chalcopyrite magnesium silicon phosphide (I-42d, No. 122) by GGA-PBEsol → elastic constant C33 78.48 GPa, elastic constant C44 50.04 GPa, Poisson's ratio (Hill average) 0.315, longitudinal speed of sound in a polycrystal 7.186 km/s, transverse speed of sound in a polycrystal 3.736 km/s, elastic Debye temperature 453.2 K
trigonal Al1 As2 B3 P2 (P3m1, No. 156), +1% (0001) biaxial strain by LDA → density of states within about 0.2 eV of the Fermi level 0.152 states/eV per atom, energy relative to the unstrained cell 1.629 meV/atom, mean in-plane stress, positive in tension 2.435 GPa
orthorhombic Cu1 Hf1 Ir1 (Cmcm, No. 63), +0.8% (010) biaxial strain by HSE → density of states within about 0.2 eV of the Fermi level 0.467 states/eV per atom, energy relative to the unstrained cell 1.774 meV/atom, mean in-plane stress, positive in tension 2.063 GPa
wurtzite zinc telluride, +3% (11-20) biaxial strain by HSE → computed smallest direct gap 1.758 eV, energy relative to the unstrained cell 14.60 meV/atom, mean in-plane stress, positive in tension 2.626 GPa; vs experiment: ZnTe (P63mc): band gap = 2.3 eV (nanostructure, micro-photoluminescence of single nanowires at room temperature)
tetragonal mercury gallium selenide (P-42m, No. 111) by GGA-PBEsol → volume 25.4 Å³/atom
tetragonal Ca6 Hf1 S1 Se7 (I4mm, No. 107) by GGA-PBEsol → static dielectric constant 13.0
tetragonal Be1 P4 Si1 Sn1 Zn1 (I-4, No. 82), fixed BeCdSnSiP4 cell by HSE → computed band gap 1.64 eV
In2B3Sb5 (R3m) by HSE → formation energy 0.37 eV/atom
CaWO4 (I41/a), -1.5% uniaxial strain along [001] by r²SCAN → volume 12.9 Å³/atom; vs experiment: unstrained CaWO4 (I41/a): volume = 13.02 Å³/atom (298 K, diffraction)
orthorhombic Ba2 Cd1 Mg3 Sb4 (C222, No. 21) by r²SCAN → mean electron effective mass 0.30 m_e
orthorhombic Ba1 Mg2 S2 Se1 (Immm, No. 71), uniaxial strain ε = -3% along [001] by LDA → volume 22.6 Å³/atom
Sr4CdHgAs4 (Cm), -1% biaxial strain in the (001) plane by HSE → volume 28.7 Å³/atom